Formula, Space group, System, Method, Remark, Volume [Å³ per atom], measured
Ti2InN, R-3m, -, GGA-PBEsol, -, 14.1, -
niobium tetrafluoride (NbF4), I4/mmm, -2% [100] uniaxial strain, r²SCAN+rVV10, -, 12.7, -
Be2TeO, P-4m2, -, rMS-RPBEl, -, 13.8, -
CaPAs, P21/m, -, GGA-PBEsol, -, 20.9, -
GaZn2Ge, R3m, -, r²SCAN, doubtful, 17.9, -
WPt5, P-62m, +2% [1-100] uniaxial strain, OFR2, -, 15.2, -
Mg4SSe3, Pmmm, -, GGA-PBEsol, -, 19.5, -
NbW4Mo, C2/m, +3% [010] uniaxial strain, MACE-MPA-0 (machine-learned potential), -, 16.5, -
Sr2SiF8, C2/m, +3% [001] uniaxial strain, SevenNet-l3i5 (machine-learned potential), -, 15.0, -
Zr3ZnGa3Ge2, P-62m, -, MACE-MPA-0 (machine-learned potential), -, 17.7, -
CsAcTe2, R-3m, -, HISS+SOC, -, 46.1, -
Pb2Sn2TeS2Se, Cm, -, GGA-PBEsol, -, 27.1, -
V2Sn, I4/mmm, biaxially strained by +2% in the (100) plane, rev-vdW-DF2, -, 16.1, -
ZrNbWPd, Immm, -, GGA-PBEsol, -, 16.9, -
AgBrCl, P2/m, -, LDA, -, 23.1, -
ScPtNiSn, F-43m, -, WC, -, 16.3, -
SrNb2Pt2, I4/mmm, -, LDA, -, 20.7, -
Hf3MoC2Si2, P3m1, -, r²SCAN+rVV10, -, 14.6, -
Mg2AsH, R-3m, -, r²SCAN, -, 15.6, -
MgSc2Co2, Immm, under 1.5 GPa, PET-OMat-S (machine-learned potential), -, 16.6, -
Hf2CrN3, Immm, biaxially strained by +1.5% in the (001) plane, MACE-MPA-0 (machine-learned potential), -, 11.0, -
Sn3C5, P-43m, -, r²SCAN, -, 13.0, -
CdHgC4N4Se3S, P1, -, r²SCAN, -, 22.4, -
TiMo2TaSi4, Pmm2, -3% uniaxial strain along [010], PET-OMAD-S (machine-learned potential), -, 14.6, -
MgBeZn2Te4, P3m1, -, GGA-PBEsol, -, 27.7, -
BeMg2O3, Imm2, -, r²SCAN+rVV10, -, 10.0, -
HfRu2Ge, Fm-3m, -, TM, -, 14.9, -
silicon carbide (SiC), Cmmm, -, vdW-DF3-opt1, -, 14.5, SiC (R3m): volume = 10.36 Å³/atom (diffraction)
LaY4Cd, P4/mmm, -, HSEsol+SOC, -, 31.0, -
Mg2Cd2ZnTe5, R3m, -, PET-OMat-S+D3(BJ) (machine-learned potential), -, 32.7, -
molybdenum monoboride (MoB), I41/amd, -, MACE-MPA-0 (machine-learned potential), -, 10.4, volume = 10.23 Å³/atom (diffraction)
TiGaSi, Cmcm, -, PET-OMAD-S (machine-learned potential), -, 14.7, -